First-principles data

Calculations on rhombohedral NaAlSnP2 (sodium aluminum tin phosphide) in R3m, #160 with r2SCAN+rVV10 yield a cell volume per atom of 23.3 Å³ per atom.
Calculations on Hf3Te2 in P4/mnc with optB86b-vdW yield a net spin moment of 0.00 Bohr magnetons per atom.
With r²SCAN, we obtain for monoclinic Lu3C2 (lutetium carbide) in C2/m, #12 a cell volume per atom of 18.4 Å³ per atom.
Calculations on the (211) surface of Heusler Pd2TiSn in Fm-3m with r²SCAN yield a surface energy per unit area of 1.45 J m⁻².
Calculations on rhombohedral Ca2SbI in R-3m, #166 with HSE06 with spin-orbit coupling where it matters, averaged at 300 K, over all directions yield an average hole effective mass (HSE06) of 0.61 m0.
With r²SCAN, we obtain for the (10-14) surface of Ba2PI in R-3m a ΔE_ads of undissociated H2 at the r²SCAN level of -0.08 eV.
In the lab, Mn2As2O7 (C2/m) shows a volume of 12.57 Å³/atom (295 K, diffraction). With r²SCAN, we obtain for monoclinic Mn2As2O7 in P2_1/c, #14 a cell volume per atom of 12.3 Å³ per atom.
With r2SCAN, averaged at 300 K, over all directions, we obtain for orthorhombic ZnBe2S3 (zinc beryllium sulfide) in Cmc2_1, #36 an average hole effective mass of 0.99 m0.
With r2SCAN+rVV10, we obtain for HgCd3Se8 in R-3 a cell volume per atom of 24.6 Å³ per atom.
Calculations on (H3O)UO2(HSeO3)(SeO4) in P21/c with r2SCAN+D4 yield a K0 of 19 GPa.
With r²SCAN, we obtain for rhombohedral CaInGe2Te4 in R-3m, #166 an E_form of -0.51 eV per atom.
Calculations on tetragonal BaIrSi (barium iridium silicide) in P4/nmm, #129 with PBEsol yield an E_form of -0.76 eV per atom.
With r2SCAN+rVV10, we obtain for trigonal Sc2Hf3S9 (scandium hafnium sulfide) in P-3m1, #164 a calculated band gap of 0.80 eV.
With r2SCAN+rVV10, we obtain for orthorhombic Sr2MgIn3 intermetallic in Fmmm, #69 an E_form of -0.49 eV per atom.
Calculations on orthorhombic Nd2HfBO2N3 in Pnma, #62 with r²SCAN (remark: 4f moments left out) yield a net spin moment of 0.00 Bohr magnetons per atom.
With band alignment in G0W0 (on r2SCAN's bands), we obtain for the (100) surface of KLa(O2)2 in C2/m an E_vac − E_VBM (G0W0, lowest-energy surface) of 6.72 eV and an electron affinity χ at the G_0W_0 level of 0.77 eV.